{"formula": "monoclinic HfAgPO₅", "sg": "C2/c", "xc": "BLYP", "V/N [Å³/atom]": 13.9}
{"formula": "L12 TaIr3", "sg": "Pm-3m", "case": "at 2 GPa", "experimental value": "TaIr3 (Pm-3m) at ambient pressure: volume 14.70 Å³/atom (diffraction)", "xc": "vdW-DF-cx", "V/N [Å³/atom]": 14.7}
{"formula": "monoclinic Ga2S3", "sg": "Cc", "case": "at 4 GPa", "experimental value": "Ga2S3 (Cc) at ambient pressure: volume 21.34 Å³/atom (294 K, diffraction)", "xc": "DFT-r2SCAN", "V/N [Å³/atom]": 20.2}
{"formula": "tetragonal Al₄CuAg", "sg": "P4/mmm", "xc": "DFT-r2SCAN", "V/N [Å³/atom]": 17.1}